Within r²SCAN, CaNi in Cmcm is found to have a V/N of 21.8 A^3/atom.

SrCu16In8B7HSe31 in P1 was studied in r2SCANh, where its V/N equals 20.8 A^3/atom.

Within r²SCAN, Lu4Hf2C5 in P-3m1 is found to have a V/N of 15.4 A^3/atom.

the lithium titanium nitride Li2TiN2 in Ibca, No. 73 was studied in r²SCAN, where its V/N equals 10.8 A^3/atom.

Within r2SCAN+rVV10, anti-Ruddlesden-Popper Ca4Sb2O in I4/mmm is found to have a V/N of 25.2 A^3/atom. Experiment gives it a volume of 25.53 Å³/atom (diffraction).

the sodium titanium tantalum nitride NaTi2TaN4 in R3m, No. 160 was studied in r²SCAN, where its V/N equals 10.6 A^3/atom.

Within r²SCAN, HfZr2Ni2 in C2/m is found to have a V/N of 17.9 A^3/atom.

Within r²SCAN, the magnesium palladium sulfide MgPdS in F-43m, No. 216 is found to have a V/N of 17.5 A^3/atom.

Ra3(AsO4)2 in R-3m, No. 166 was studied in r²SCAN, where its V/N equals 16.9 A^3/atom.

Within HSE06+D3, Ti6TeS14 in R-3, No. 148 is found to have a V/N of 20.6 A^3/atom.

the calcium magnesium germanide CaMgGe3 in Pm-3n, No. 223 was studied in r²SCAN, where its V/N equals 22.1 A^3/atom.

Within r²SCAN, rubidium auride oxide in Pnma, No. 62 is found to have a V/N of 33.3 A^3/atom. Experimentally, Rb3AuO (Pm-3m) has a volume of 33.29 Å³/atom (diffraction).

intermetallic YScCu4 in F-43m, No. 216 was studied in r²SCAN, where its V/N equals 15.8 A^3/atom.

Sr2(CN2)F2 in P-3m1, No. 164 was studied in r2SCAN+rVV10, where its V/N equals 16.6 A^3/atom.

Within r²SCAN, the sodium thorium zirconium telluride Na8Th3ZrTe12 in C2, No. 5 is found to have a V/N of 32.8 A^3/atom.

Within HSE, K3SeF in Pnma, No. 62 is found to have a V/N of 27.5 A^3/atom.

Within r2SCAN+rVV10, the silver titanium telluride Ag2TiTe3 in C2/m, No. 12 is found to have a V/N of 24.9 A^3/atom.

Within r²SCAN, Zr2TaWC3N in P3m1, No. 156 is found to have a V/N of 11.5 A^3/atom.

Ni2Ge2P in P2_1/m, No. 11 was studied in r²SCAN, where its V/N equals 14.5 A^3/atom.

Within r²SCAN, the molybdenum iron phosphide MoFeP in P4/nmm, No. 129 is found to have a V/N of 12.2 A^3/atom.

the gallium vanadium fluoride GaVF5 in C2/c, No. 15 was studied in r2SCAN+U, where its V/N equals 12.3 A^3/atom.

the sodium iridium sulfide NaIrS2 in R-3m, No. 166 was studied in r2SCAN+rVV10, where its V/N equals 17.5 A^3/atom.

Within r²SCAN, TaGeAs in Pnma, No. 62 is found to have a V/N of 17.0 A^3/atom.

Within r²SCAN, CsZr6C4Sb3 in R-3m is found to have a V/N of 21.7 A^3/atom.

Al3AsP2 in Cmc2_1, No. 36 was studied in r²SCAN, where its V/N equals 21.3 A^3/atom.

lithium hexafluoroaurate in R-3, No. 148 was studied in r2SCAN+rVV10, where its V/N equals 11.6 A^3/atom.

intermetallic LiCu3 in Pm-3m, No. 221 was studied in r²SCAN, where its V/N equals 11.5 A^3/atom.

As2S9 in R-3c, No. 167 was studied in r2SCAN+rVV10, where its V/N equals 28.8 A^3/atom.

Ba6Zn2MnHfMo2O18 in Immm, No. 71 was studied in r2SCAN+U, where its V/N equals 13.3 A^3/atom.

SrCaBN2Cl in P21/m was studied in r²SCAN, where its V/N equals 19.1 A^3/atom.

Within r2SCAN+U, Na2CaLa2V3O13 in P21/m is found to have a V/N of 14.6 A^3/atom.

Within r2SCAN+rVV10, GeNb4Se8 in P63mc is found to have a V/N of 23.5 A^3/atom.